La2PbSnO6 (space group R-3) was studied in HSE06 hybrid DFT, where its theoretical min. direct gap equals 4.130 eV.
Within DFT (PBEsol), BiScO3 (space group R3c) is found to have a theoretical min. direct gap of 3.150 eV.
2H-WSSe (biaxial ε$_∥$ = +1%, (0001) plane) was studied in GFN1-xTB (tight binding) (remark: doubtful: it relaxed to a cell whose proportions differ from the given one's by over 8%), where its theoretical min. direct gap equals 1.927 eV. In the lab, WSSe (alloy, P63/mmc) shows an optical gap of 1.77 eV (1 layer, micro-photoluminescence peak).
tetragonal ordered MgSe$_{0.25}$Te$_{0.75}$ (space group P-4m2, tetragonal) was studied in TPSS, where its theoretical min. direct gap equals 2.374 eV.
Within GW (G₀W₀@PBE), aluminum antimonide (at p = 0.5 GPa) is found to have a theoretical min. direct gap of 2.143 eV. Measurements on AlSb (F-43m) at ambient pressure find a smallest direct gap of 2.3 eV (300 K).
Within r2SCAN meta-GGA, rutile SnO2 (space group P42/mnm) is found to have a theoretical min. direct gap of 1.769 eV. As measured, it has a band gap of 3.5 eV (approximate).
wurtzite AlN (space group P63mc) (-0.75% biaxial strain in the (0001) plane) was studied in HSE03, where its theoretical min. direct gap equals 5.454 eV. Measurements on unstrained AlN (wurtzite, P63mc) find a band gap of 6.2 eV (298 K).
tetragonal ZrSi$_4$C$_5$ (space group I-4, tetragonal) was studied in HSE06@PBE, where its theoretical min. direct gap equals 2.732 eV.
1T-hafnium disulphide (ε$_{biax}$ = +2% in the (0001) plane, all other strains zero) was studied in HSE06@PBE, where its theoretical min. direct gap equals 2.862 eV.
Within DFT (PBE), trigonal Al$_3$P$_2$As (space group P3m1, trigonal) (uniaxial [0001] strain of +1.5%, laterally clamped) is found to have a theoretical min. direct gap of 2.210 eV.
Within DFT (PBEsol), NaO3Cl (space group P21/m) is found to have a theoretical min. direct gap of 5.139 eV.
Within DFT (PBE), orthorhombic SrPbHf$_2$O$_6$ (space group Pmm2, orthorhombic) (ε$_{biax}$ = +3% in the (001) plane, all other strains zero) is found to have a theoretical min. direct gap of 3.055 eV.
cubic lead(II) fluoride was studied in GW (G₀W₀@PBE), where its theoretical min. direct gap equals 6.564 eV. When PbF2 (Fm-3m) is measured, the band gap is 5.84 eV (298 K, reflectance).
trigonal KAu$_3$O$_2$ (space group P-3m1, trigonal) (lattice fixed to that of RbAu$_3$O$_2$) was studied in HSE06@PBE, where its theoretical min. direct gap equals 2.723 eV.
Within PBE0@PBE, rhombohedral NaClF$_2$ (space group R-3m, rhombohedral) is found to have a theoretical min. direct gap of 6.084 eV.
GeBi3SbTe7 (space group P3m1) was studied in HSE06 hybrid DFT, where its theoretical min. direct gap equals 0.619 eV.
hexagonal chromium disilicide was studied in GW (G₀W₀@PBE), where its theoretical min. direct gap equals 0.700 eV. Measurements on it find a smallest direct gap of 0.67 eV (optical absorption).
tetragonal Tl$_2$LiBiCl$_6$ (space group P4/mmm, tetragonal) (lattice fixed to that of Cs$_2$LiBiCl$_6$) was studied in DFT (PBEsol), where its theoretical min. direct gap equals 1.620 eV.
Within HSE06 hybrid DFT, rhombohedral ordered Mg$_{0.4}$Zn$_{0.6}$Se$_{0.4}$Te$_{0.6}$ (space group R3m, rhombohedral) is found to have a theoretical min. direct gap of 1.583 eV.
Within HSE06 hybrid DFT, rhombohedral ordered In$_{0.2}$Ga$_{0.8}$As (space group R3m, rhombohedral) (at p = 8 GPa) is found to have a theoretical min. direct gap of 1.495 eV. Experimentally, In0.2Ga0.8As (alloy, F-43m) has a band gap of 1.13 eV (film, 300 K, direct, epitaxial single crystal on (100) GaAs, n = 1e17 to 1e18 cm-3, electroreflectance).
Within B3LYP, tetragonal zirconium dioxide (space group P4$_2$/nmc, tetragonal) is found to have a theoretical min. direct gap of 6.185 eV. In the lab, ZrO2 (tetragonal, P42/nmc) shows a smallest direct gap of 5.87 eV (film, nanostructure, 5 nm layers in Al2O3 nanolaminate, Al2O3 absorption subtracted, optical transmission and reflection).
trigonal AlBN$_2$ (space group P3m1, trigonal) (biaxial ε$_∥$ = -3%, (0001) plane) was studied in DFT (PBEsol), where its theoretical min. direct gap equals 4.330 eV.
trigonal K$_2$As$_2$SnS$_6$ (space group P-3, trigonal) (uniaxial [11-20] strain of +1.5%, laterally clamped) was studied in HSE03, where its theoretical min. direct gap equals 2.201 eV.
Within HSE06@PBE, rhombohedral HfGe$_4$SiN$_8$ (space group R3m, rhombohedral) (biaxial ε$_∥$ = +0.8%, (10-10) plane) is found to have a theoretical min. direct gap of 3.008 eV.
orthorhombic ZrSi$_2$O$_6$ (space group C222, orthorhombic) (lattice fixed to that of GeSi$_2$O$_6$) was studied in GLLB-SC, where its theoretical min. direct gap equals 8.378 eV.
rhombohedral silver sulfide bromide (space group R3, rhombohedral) (lattice fixed to that of Ag$_3$SI) was studied in vdW-DF-cx, where its theoretical min. direct gap equals 0.989 eV.
orthorhombic Ba$_2$TiSnO$_6$ (space group Pmm2, orthorhombic) was studied in HSE06 hybrid DFT, where its theoretical min. direct gap equals 4.055 eV.
Within rSCAN, 3C-SiC (space group F-43m) is found to have a theoretical min. direct gap of 5.084 eV. As measured, SiC (F-43m) has a smallest direct gap of 6.0 eV (cubic, 300 K).
Within GW (G₀W₀@PBE), WMoTe4 (space group P-6m2) is found to have a theoretical min. direct gap of 1.318 eV.
monoclinic lithium metaborate (space group P2$_1$/c, monoclinic) was studied in HSE06 hybrid DFT, where its theoretical min. direct gap equals 7.559 eV. In the lab, it shows an optical gap of 7.56 eV (vacuum-UV transmission cutoff).
tetragonal CsGeI$_2$Br (space group P4/mmm, tetragonal) was studied in SCAN, where its theoretical min. direct gap equals 0.516 eV.
Within DFT (PBE), orthorhombic LuSc$_2$F$_9$ (space group Cmmm, orthorhombic) is found to have a theoretical min. direct gap of 5.624 eV.